DFT results

## AgAuSc in I4mm, uniaxial strain ε = +2% along [110]
DFT (PBEsol) results
volume per atom: 18.1 Å^3/atom

## AsB2N in P-4m2, (001) plane strained biaxially by +1%
r2SCAN+D3(BJ)-ATM results
volume per atom: 9.6 Å^3/atom

## AlAu8 in I4/mmm
SevenNet-l3i5 (machine-learned potential) results
volume per atom: 17.7 Å^3/atom

## Ga3BN2P2 in P-4m2
PET-OMAD-S (machine-learned potential) results
volume per atom: 13.3 Å^3/atom

## LuAlO3 in P21/m
r2SCAN meta-GGA results
volume per atom: 12.9 Å^3/atom

## BrPZn2 in P-4m2
r2SCAN meta-GGA results
volume per atom: 23.2 Å^3/atom

## Rh2FeGa in P4/mmm
r2SCAN meta-GGA results
volume per atom: 13.4 Å^3/atom

## sodium antimony hexafluoride in R-3
r2SCAN meta-GGA results
remark: doubtful
volume per atom: 14.6 Å^3/atom
measured: NaSbF6 (Fm-3m): volume = 17.13 Å³/atom (diffraction)

## SrAs2Se3S in P1
r2SCAN meta-GGA results
volume per atom: 29.0 Å^3/atom

## NbW2 in C2/m
PET-OMat-S (machine-learned potential) results
volume per atom: 16.8 Å^3/atom

## Sr2CdO3 in I4/mmm, at 16 GPa
DFT (PBEsol) results
volume per atom: 13.8 Å^3/atom

## ordered ZnS0.8Te0.2 in P3m1, uniaxial strain ε = -2% along [1-100]
DFT (PBEsol) results
volume per atom: 20.7 Å^3/atom

## AsB3Bi4In2 in R3m
DFT-LDA results
volume per atom: 23.2 Å^3/atom

## CHf2S in R3m
r2SCAN meta-GGA results
volume per atom: 14.8 Å^3/atom

## Si4TaTiW2 in Pmm2
vdW-DF2 results
volume per atom: 16.3 Å^3/atom

## Pt5Cu in P-62m
HSE06 hybrid DFT results
volume per atom: 14.8 Å^3/atom